Computed values

GaLiMgPt [P63mc, hexagonal] | r²SCAN+rVV10 | magnetization M 0.00 μ_B/atom
Bi2Ge4O11 [P42/m, tetragonal] | r2SCAN meta-GGA | heat of formation -1.58 eV per atom
Mn6O30Si11V [P-1, triclinic] | r²SCAN+U (remark: the magnetic order is undecided) | largest site-resolved magnetic moment 4.20 Bohr magnetons | net magnetization 0.27 T | FM stabilisation energy against the most favourable competing order -1 meV per magnetic atom
AgCuSb2S4 [Pmc21] | r²SCAN+D4 | bulk elastic modulus 49 GPa
CsSbSe2 [P-1] | HSE06 hybrid DFT | calculated band gap E_g 2.32 eV
BCuS2 [Pca21, orthorhombic], hydrogen in an interstitial position | the study of a defect (r²SCAN+rVV10, against HSE06's band edges) | formation energy of H_i⁺ at the VBM 1.14 eV | defect formation enthalpy at mid-gap E_F under the growth conditions most favourable to the defect 1.67 eV
Ba3Cu2InO5ScTe2 [I4mm, tetragonal], (105) facet | r2SCAN meta-GGA (remark: may be polar) | surface energy σ 0.64 J/m^2
Ag3CuPt4 [P2/m, monoclinic], (001) facet, sites: 1 | RPA, on RPBE's structures | O adsorption energy (RPA) 1.19 eV | RPA adsorption energy of OH 0.74 eV | atomic oxygen adsorption energy minus OH adsorption energy within the random-phase approximation (RPA) 0.45 eV
LiCa7Mg16F48 [P1], (001) surface | r2SCAN meta-GGA | surface energy σ 0.74 J/m^2
SnGe3 [P-4m2], (110) surface | r2SCAN meta-GGA | surface energy σ 0.93 J/m^2
Dy6Ni16Si7 [Pmm2] | r2SCAN meta-GGA | heat of formation -0.60 eV per atom
Ge2N2O [Cmc21, orthorhombic] | r²SCAN+rVV10 | bulk elastic modulus 80 GPa
Mn5Si16V3 [C2/m, monoclinic], (132) facet | r2SCAN meta-GGA | work function 4.39 eV
Al2SeTe2 [Cmc21, orthorhombic], start: r²SCAN | G0W0 from r²SCAN | G0W0-corrected r2SCAN minimum direct band gap 3.00 eV | ΔE_g (direct minus fundamental, G0W0 from r²SCAN) 0.00 eV
BiO3Tl [R-3, rhombohedral], (0001) facet | r²SCAN+rVV10 | VBM depth below vacuum 5.77 eV
As2Cd2SSr2 [R-3m, rhombohedral] | r²SCAN+rVV10 | heat of formation -1.26 eV per atom
Ge3Sc3Ti2 [Pnma, orthorhombic] | r2SCAN meta-GGA | cell volume per atom 18.9 Å³/atom
Cu4Ni7Sb5Sn3 [Amm2, orthorhombic] | r2SCAN meta-GGA | cell volume per atom 16.1 Å³/atom
N12Nb7V [Pm, monoclinic], neutral missing nitrogen atom | r2SCAN meta-GGA | change in total cell magnetization due to one vacancy 0.03 Bohr magnetons
CsHf4KNOSb4 [P4/mmm, tetragonal] | r2SCAN meta-GGA | mass density 7.09 g/cc | energy above the lowest-energy combination of other phases 33 meV atom⁻¹ | cohesive energy 4.94 eV per atom | Fermi-level density of states 0.18 per eV per atom
Al6P4Se8SiZn3 [I-42m, tetragonal] | r2SCAN meta-GGA | heat of formation -0.83 eV per atom
Dy5NO12Si3 [P63/m, hexagonal] | DFT (PBEsol) | bulk elastic modulus 121 GPa
Pt2AuAl [P4/nmm] | r2SCAN meta-GGA (remark: with spin-orbit coupling) | energy above the lowest-energy combination of other phases 31 meV atom⁻¹
BiMg2O6Sc [R3, rhombohedral] | r2SCAN meta-GGA | bulk elastic modulus 153 GPa
K2O3Sn2 [R32, rhombohedral] | HSE06 hybrid DFT | calculated band gap E_g 1.67 eV
Sr15AcBiCr15O64 [P1] | r2SCAN meta-GGA | heat of formation -2.51 eV per atom
NiSc [Pm-3m, cubic] | r2SCAN meta-GGA | cell volume per atom 15.6 Å³/atom; vs experimental value: volume 15.94 Å³/atom (diffraction)
Ga18TaTi6Zn3 [R-3, rhombohedral], (0001) facet | r2SCAN meta-GGA (remark: on (0001), next to Ga and Ta) | DFT-r2SCAN energy of side-by-side H2 dissociation products -0.21 eV
As23Se2S24Br23 [P1], no spin | HSE06+D3 | mass density 4.26 g/cc
CoNaNi2O4 [P21/m, monoclinic], (001) facet | RPBE | H adsorption energy (RPBE) 0.06 eV
half-Heusler FeTeTi | r²SCAN+rVV10 | cell volume per atom 16.5 Å³/atom
BeBr6Pt [P1, triclinic] | r2SCAN meta-GGA | cell volume per atom 30.1 Å³/atom